Computed values

Formula & Space group & Case & Functional & Remark & Result & experiment \\
\hline
CoSnZr & P-62m, hexagonal & - & r2SCAN meta-GGA & without LO-TO splitting & highest phonon wavenumber at q = 0 (without LO–TO splitting) 259 cm-1 & - \\
orthorhombic GeS & Pnma, orthorhombic & - & r²SCAN+rVV10 & - & mean coefficient of linear thermal expansion at 100 K 9.3 ppm/K; mean coefficient of linear thermal expansion at 200 K 10.7 ppm/K; mean coefficient of linear thermal expansion at 300 K 11.0 ppm/K; mean coefficient of linear thermal expansion at 400 K 11.2 ppm/K; mean coefficient of linear thermal expansion at 500 K 11.2 ppm/K; mean coefficient of linear thermal expansion at 700 K 11.3 ppm/K & - \\
O9Pt3Sr2 & I23, cubic & temperature: 600 K & r2SCAN meta-GGA & - & frequency ω at which the normalized cumulative κ_L reaches 50% 42 cm-1; frequency ω at which the normalized cumulative κ_L reaches 90% 118 cm-1 & - \\
BiO5PbV & P-1, triclinic & - & r2SCAN meta-GGA & - & Pb phonon band center 67 cm-1; Bi phonon band center 104 cm-1; V phonon band center 412 cm-1; O phonon band center 381 cm-1 & - \\
BaCrLaO6Ti & F-43m, cubic & - & r²SCAN+U & has imaginary modes & most negative vibrational frequency of the lattice -135 cm-1; frequency of the highest phonon mode 779 cm-1 & - \\
CdInSbSe & R3m, rhombohedral & temperature: 300 K & r²SCAN+rVV10 & - & κ_L ∥ a (within one 100 nm grain) 3.1 W/(m·K); phonon thermal conductivity in the b direction inside one 100 nm grain 3.1 W/(m·K); lattice thermal conductivity κ_L of an individual 100 nm crystallite along the c axis 2.6 W/(m·K) & - \\
nalipoite (Li2NaO4P) & - & - & r2SCAN meta-GGA & - & mean atomic volume 10 A^3/atom & volume 10.57 Å³/atom (diffraction) \\
LaOS & Cmce & at 300 K & r2SCAN meta-GGA & - & lattice thermal conductivity κ_L in the a direction 3.6 W/(m·K); lattice contribution to the b-axis thermal conductivity 6.9 W/(m·K); c-axis lattice thermal conductivity 6.9 W/(m·K) & - \\
AgAs2In3S2 & P-4m2, tetragonal & holes & r²SCAN + SOC & The undoped crystal's own electrons and holes change the coefficient by 10 μV/K or more up to 10¹⁸ per cm³ at 300 K, up to 10¹⁹ at 600 K and up to 10²⁰ at 900 K, and the second set's often at heavier doping and lower temperature too. Those values, of which some even have their sign reversed, hang on the gap, and on giving electrons and holes the same relaxation time. r2SCAN usually makes a gap too narrow. HSE06 gives these bands a gap of 0.66 eV & thermoelectric power at 300 K and a carrier density of 1e+18 cm⁻³ 480 μV K⁻¹; thermoelectric power at 300 K and a carrier density of 1e+19 cm⁻³ 327 μV K⁻¹; thermoelectric power at 300 K and a carrier density of 1e+20 cm⁻³ 158 μV K⁻¹; thermoelectric power at 300 K and a carrier density of 1e+21 cm⁻³ 52 μV K⁻¹ & - \\
F5Fe4O3 & Cmcm, orthorhombic & - & r²SCAN+U & - & frequency of the highest phonon mode 744 cm-1; maximum longitudinal phonon frequency at the Gamma point 729 cm-1; arithmetic mean of the phonon frequencies 312 cm-1; Debye temperature from the mean phonon frequency 598 K; largest phonon band gap 0 cm-1; ZPE 58.0 meV atom⁻¹ & - \\
Hf3N2O3 & Cm, monoclinic & electrons & r²SCAN + SOC & - & largest ratio of power factor to scattering time at 300 K 10 ×10¹⁰ W/(m K² s); largest ratio of power factor to scattering time at 600 K 20 ×10¹⁰ W/(m K² s); largest ratio of power factor to scattering time at 900 K 28 ×10¹⁰ W/(m K² s) & - \\
NaYP2S6 & P-1 & - & r2SCAN meta-GGA & - & mean atomic volume 23 A^3/atom & - \\